{"compound": "V2O5", "space_group": "Pbam", "method": "PET-OMat-S (machine-learned potential)", "cell volume per atom [Å^3/atom]": 15.0, "measured": "V2O5 (Pmmn): volume = 12.80 Å³/atom (292 K, diffraction)"}
{"compound": "Ta2Mo4Fe7", "space_group": "R-3m", "method": "GGA-PBE", "cell volume per atom [Å^3/atom]": 13.3}
{"compound": "L12 YPt₃", "space_group": "Pm-3m, no. 221", "method": "GGA-PBEsol", "cell volume per atom [Å^3/atom]": 16.8, "measured": "volume = 16.93 Å³/atom (diffraction)"}
{"compound": "AlCu2GaO4", "space_group": "P-3m1", "method": "MACE-MPA-0 (machine-learned potential)", "cell volume per atom [Å^3/atom]": 10.9}
{"compound": "Ca2HfZrO6", "space_group": "P4/mmm", "system": "at 10 GPa", "method": "GGA-PBEsol", "cell volume per atom [Å^3/atom]": 12.9}
{"compound": "N1 Ta2", "space_group": "P-3m1, no. 164", "method": "GGA-PBE", "cell volume per atom [Å^3/atom]": 13.6}
{"compound": "bcc Au", "method": "BLYP", "cell volume per atom [Å^3/atom]": 19.0, "measured": "Au (Fm-3m): volume = 16.96 Å³/atom (diffraction)"}
{"compound": "C1 Mo1 N1 Ta1", "space_group": "P-6, no. 174", "method": "GGA-PBEsol", "cell volume per atom [Å^3/atom]": 11.1}
{"compound": "chalcopyrite CuInS2", "space_group": "I-42d", "system": "-3% biaxial strain in the (100) plane", "method": "PET-OMat-S (machine-learned potential)", "cell volume per atom [Å^3/atom]": 21.2, "measured": "unstrained CuInS2 (I-42d): volume = 21.22 Å³/atom (diffraction)"}
{"compound": "B2 NiAl", "system": "at a pressure of 3 GPa", "method": "BLYP", "cell volume per atom [Å^3/atom]": 12.4, "measured": "NiAl (Pm-3m) at ambient pressure: volume = 11.96 Å³/atom (diffraction)"}
{"compound": "Sr2ZrTaO6", "space_group": "P4/mmm", "method": "GGA-PBEsol", "cell volume per atom [Å^3/atom]": 13.6}
{"compound": "Ge7 Si5 Sn2", "space_group": "Imm2, no. 44", "system": "Imm2 ordering, 48% unlike pairs", "method": "PET-OMAD-S (machine-learned potential)", "cell volume per atom [Å^3/atom]": 23.0}
{"compound": "C1 Nb1 Si1 Ta1", "space_group": "Pmm2, no. 25", "method": "GGA-PBEsol", "cell volume per atom [Å^3/atom]": 14.2}
{"compound": "ordered Ge₀.₂₅Si₀.₇₅O₂", "space_group": "Fmm2, no. 42", "method": "GGA-PBEsol", "cell volume per atom [Å^3/atom]": 18.5}
{"compound": "Ga1 N2 Y1", "space_group": "P4/mmm, no. 123", "method": "GGA-PBE", "cell volume per atom [Å^3/atom]": 12.9}
{"compound": "ordered GaTe₀.₅Se₀.₅", "space_group": "R3m, no. 160", "system": "at a pressure of 8 GPa", "method": "SevenNet-0+D3(BJ) (machine-learned potential)", "cell volume per atom [Å^3/atom]": 22.9}
{"compound": "Ir1 Ni3 Si8", "space_group": "R-3m, no. 166", "system": "biaxially strained by +1.2% in the (0001) plane", "method": "PET-MAD-S 1.6 (machine-learned potential)", "cell volume per atom [Å^3/atom]": 13.7}
{"compound": "alpha′-Ag₃In", "space_group": "Pm-3m, no. 221", "method": "rSCAN", "cell volume per atom [Å^3/atom]": 18.3, "measured": "volume = 17.79 Å³/atom (diffraction)"}
{"compound": "zinc-blende TiC", "space_group": "F-43m", "method": "GFN1-xTB (tight binding)", "cell volume per atom [Å^3/atom]": 12.0, "measured": "TiC (Fm-3m): volume = 10.13 Å³/atom (diffraction)"}
{"compound": "Nb1 O6 Ti2", "space_group": "C222, no. 21", "method": "GGA-PBE", "cell volume per atom [Å^3/atom]": 21.6}
{"compound": "LuPrSn6", "space_group": "P4/mmm", "system": "+0.8% biaxial strain in the (001) plane", "method": "GGA-PBE", "cell volume per atom [Å^3/atom]": 26.5}
{"compound": "ordered Mg₀.₅Cd₀.₅Te", "space_group": "R3m, no. 160", "system": "biaxially strained by -2% in the (0001) plane", "method": "GGA-PBEsol", "cell volume per atom [Å^3/atom]": 33.0}
{"compound": "wurtzite CuCl", "system": "biaxially strained by +2% in the (0001) plane", "method": "GFN1-xTB (tight binding)", "cell volume per atom [Å^3/atom]": 21.3, "measured": "unstrained CuCl (P63mc): volume = 21.25 Å³/atom (diffraction)"}
{"compound": "Al1 Ga1 In1 P3", "space_group": "P1, no. 1", "method": "r2SCAN meta-GGA", "cell volume per atom [Å^3/atom]": 22.1}
{"compound": "ordered In₀.₇₅Al₀.₁₂₅Ga₀.₁₂₅S", "space_group": "Amm2, no. 38", "system": "biaxially strained by -1.2% in the (010) plane", "method": "MACE-MPA-0 (machine-learned potential)", "cell volume per atom [Å^3/atom]": 26.7}
{"compound": "Sn1 Te2 Zn1", "space_group": "R-3m, no. 166", "system": "at a pressure of 1 GPa", "method": "RPBE", "cell volume per atom [Å^3/atom]": 28.5}
{"compound": "Au4 In1 Sb1", "space_group": "F-43m, no. 216", "system": "at a pressure of 6 GPa", "method": "SevenNet-0 (machine-learned potential)", "cell volume per atom [Å^3/atom]": 20.1}
{"compound": "ordered In₀.₂₅Ga₀.₃₇₅Al₀.₃₇₅N", "space_group": "Pm, no. 6", "system": "biaxially strained by -1% in the (100) plane", "method": "GGA-PBEsol", "cell volume per atom [Å^3/atom]": 11.8}
{"compound": "Ag1 Al4 Ni3", "space_group": "P4/mmm, no. 123", "method": "PET-OMat-S (machine-learned potential)", "cell volume per atom [Å^3/atom]": 13.1}
{"compound": "Al4 As2 N1 P1", "space_group": "R3m, no. 160", "method": "GFN1-xTB (tight binding)", "cell volume per atom [Å^3/atom]": 19.2}
{"compound": "O6 Th1 Zr2", "space_group": "P-31m, no. 162", "method": "GGA-PBEsol", "cell volume per atom [Å^3/atom]": 14.1}
{"compound": "Al6 Co1 Ni3 Rh2", "space_group": "Pmm2, no. 25", "method": "SevenNet-0 (machine-learned potential)", "cell volume per atom [Å^3/atom]": 12.6}